DFT results

compound	symmetry	system	theory	remark	result	experimental value
LaAuCo2	R3m	-	DFT-HSE06	doubtful: it relaxed to a cell whose proportions differ from the given one's by over 8%	lowest q = 0 optical phonon frequency ν_opt (minus sign if imaginary) 75.43 cm^-1	-
CdO	R3m	-	DFT-r2SCAN	-	lowest q = 0 optical phonon frequency ν_opt (minus sign if imaginary) 44.79 cm^-1; orientation-averaged phonon thermal conductivity at 300 K 11.85 W m⁻¹ K⁻¹; lattice thermal conductivity perpendicular to the c axis at 300 K 11.73 W m⁻¹ K⁻¹; c-axis phonon thermal conductivity κ_ph at T = 300 K 12.08 W m⁻¹ K⁻¹; isotopically pure lattice thermal conductivity κ_pure at 300 K, averaged over x, y and z 12.28 W m⁻¹ K⁻¹	-
BiSc2NaO6	R3	-	revPBE0+SOC	-	lowest q = 0 optical phonon frequency ν_opt (minus sign if imaginary) 139.3 cm^-1	-
Al2YSc2N5	R3m	-	PET-OMat-S+D3(BJ) (machine-learned potential)	-	lowest q = 0 optical phonon frequency ν_opt (minus sign if imaginary) 113.0 cm^-1	-
Hf5Si	R32	-	DFT-HSE06	-	lowest q = 0 optical phonon frequency ν_opt (minus sign if imaginary) 33.69 cm^-1	-
AgAlS2	Pna21	at 6 GPa	DFT-PBEsol	-	lowest q = 0 optical phonon frequency ν_opt (minus sign if imaginary) 20.51 cm^-1; ε_∞ (isotropic average) 6.269; direction-averaged n(0) 2.504	AgAlS2 (chalcopyrite, I-42d) at ambient pressure: refractive index 2.3
ordered Mg0.25Cd0.75Te	P3m1	-	DFT-PBEsol	-	lowest q = 0 optical phonon frequency ν_opt (minus sign if imaginary) 23.28 cm^-1; orientation-averaged phonon thermal conductivity at 300 K 4.233 W m⁻¹ K⁻¹; lattice thermal conductivity perpendicular to the c axis at 300 K 4.473 W m⁻¹ K⁻¹; isotopically pure lattice thermal conductivity κ_pure at 300 K, averaged over x, y and z 4.296 W m⁻¹ K⁻¹	-
InGa3P3Bi	R3m	-	PET-OMAD-S (machine-learned potential)	-	lowest q = 0 optical phonon frequency ν_opt (minus sign if imaginary) 33.00 cm^-1	-
SrBaSi	F-43m	-	DFT-PBEsol	-	lowest q = 0 optical phonon frequency ν_opt (minus sign if imaginary) 97.24 cm^-1	-
TaCs3S2Se2	Fmm2	(001) biaxial strain, ε = -1%	DFT-HSE06	-	lowest q = 0 optical phonon frequency ν_opt (minus sign if imaginary) 31.52 cm^-1	-
AlLi2BS4	I-4	-	DFT-r2SCAN	-	lowest q = 0 optical phonon frequency ν_opt (minus sign if imaginary) 145.9 cm^-1	-
Kr	Pm-3n	-	optPBE-vdW	-	lowest q = 0 optical phonon frequency ν_opt (minus sign if imaginary) 18.55 cm^-1	-
InY	Cmcm	-	DFT-HSE06	doubtful: it relaxed to a cell whose proportions differ from the given one's by over 8%	lowest q = 0 optical phonon frequency ν_opt (minus sign if imaginary) 59.38 cm^-1	-
ZnAg2	I4/mmm	(100) biaxial strain, ε = +1.2%	DFT-r2SCAN	-	lowest q = 0 optical phonon frequency ν_opt (minus sign if imaginary) 82.61 cm^-1	-
BiAu2Cs4Sb	Amm2	-	DFT-r2SCAN	-	lowest q = 0 optical phonon frequency ν_opt (minus sign if imaginary) 21.70 cm^-1; ε_∞ (isotropic average) 6.708; direction-averaged n(0) 2.590	-
alpha-quartz GeO2	P3121	-	DFT (LDA)	-	lowest q = 0 optical phonon frequency ν_opt (minus sign if imaginary) 122.4 cm^-1; ε_∞ (isotropic average) 3.329; direction-averaged n(0) 1.825; birefringence (n_e − n_o) 0.040	refractive index 1.735 (quartz), size of the birefringence 0.04 (hexagonal); GeO2 (P42/mnm): electronic permittivity 4.4 (along c)
Au2Al	P21/m	-	DFT-HSE06	-	lowest q = 0 optical phonon frequency ν_opt (minus sign if imaginary) 44.98 cm^-1	-
SnY2MgO6	R-3	-	DFT-r2SCAN	-	lowest q = 0 optical phonon frequency ν_opt (minus sign if imaginary) 139.5 cm^-1; ε_∞ (isotropic average) 3.825; direction-averaged n(0) 1.956; birefringence (n_e − n_o) -0.032	-
TaTi5	P-62m	-	PET-OMAD-S (machine-learned potential)	-	lowest q = 0 optical phonon frequency ν_opt (minus sign if imaginary) 110.6 cm^-1	-
Al5N2P2As	R3m	uniaxial strain ε = -2% along [1-100]	DFT-PBEsol	-	lowest q = 0 optical phonon frequency ν_opt (minus sign if imaginary) 47.82 cm^-1	-
PdPtTa2	Cmmm	(001) biaxial strain, ε = +1%	optB88-vdW	-	lowest q = 0 optical phonon frequency ν_opt (minus sign if imaginary) 59.55 cm^-1	-
NiPtIr2	I-4m2	+1.5% (001) biaxial strain, out-of-plane dimension fixed	DFT-r2SCAN	-	lowest q = 0 optical phonon frequency ν_opt (minus sign if imaginary) 130.4 cm^-1	-
ZnCa2O3	P-3m1	-	DFT-PBEsol	-	lowest q = 0 optical phonon frequency ν_opt (minus sign if imaginary) 87.88 cm^-1; ε_∞ (isotropic average) 4.322; direction-averaged n(0) 2.079	-
2H-AlAgO2	-	(11-20) biaxial strain, ε = +1.5%	r2SCAN+D3(BJ)	-	lowest q = 0 optical phonon frequency ν_opt (minus sign if imaginary) 53.25 cm^-1; ε_∞ (isotropic average) 5.358; direction-averaged n(0) 2.315	-